C6H2B2Cl2O4 [P-1, #2] (under 2 GPa) was studied in LDA, where its computed band-gap energy equals 3.0 eV.

CrN4RuTi2 [P-6m2, #187] was studied in r²SCAN, where its crystal density equals 6.785 g/cc, its mean nearest-neighbour (NN) spacing equals 2.055 Å, its length of lattice vector a equals 2.835 Å, its c equals 10.72 Å and its mean distance between the chromium site and the 6 closest atoms equals 2.042 Å.

FeLa2NiSi4 [Amm2, #38] was studied in PBEsol, where its formation energy per atom equals -0.8 eV atom⁻¹.

ordered IrGa0.2Al0.8 [P4/mmm, #123] was studied in HSE06, where its atomic volume equals 13 Å^3/atom.

Within r²SCAN, NaAg2AlCl6 [R3] (+2.4% biaxial strain in the (10-10) plane, other dimensions held) is found to have a CBM effective mass of 0.37 m_0.

dinitrogen oxide (N2O) [Pnma, #62] (under 2 GPa) was studied in DD-RSH-CAM, where its computed direct gap Eg,dir equals 10.80 eV.

B2 cobalt monoaluminide [Pm-3m, #221] was studied in LDA, where its atomic volume equals 11 Å^3/atom.

Within WC, uranous-uranic oxide (U3O8) [Cmmm, #65] (biaxially strained by +2.25% in the (010) plane) (remark: doubtful) is found to have a density of electronic states g(E) within roughly 0.4 eV on either side of the Fermi level of 0.868 states/eV per atom and a spin polarization near the Fermi level of 70.83 %.

Within r2SCAN+D3(BJ), krypton (Kr) [P63/mmc, #194] (under 4 GPa) is found to have an atomic volume of 32 Å^3/atom.

Within r2SCAN+D3(BJ), Br3GeH [P63, #173] is found to have a crystal density of 3.448 g/cc, a mean nearest-neighbour (NN) spacing of 1.979 Å, a length of lattice vector a of 7.163 Å, a c of 6.792 Å and a mean distance between the Ge site and its first-shell neighbors of 1.511 Å.

chalcostibite copper antimony disulphide was studied in HSE06, where its computed band-gap energy equals 1.7 eV. When CuSbS2 (Pnma) is measured, the optical gap is 1.4 eV (taken as an indirect edge, at an unstated temperature, by diffuse reflectance, on a powder).

CdZrSi2O7 [C2] was studied in r²SCAN, where its median optical transition energy equals 10.77 eV.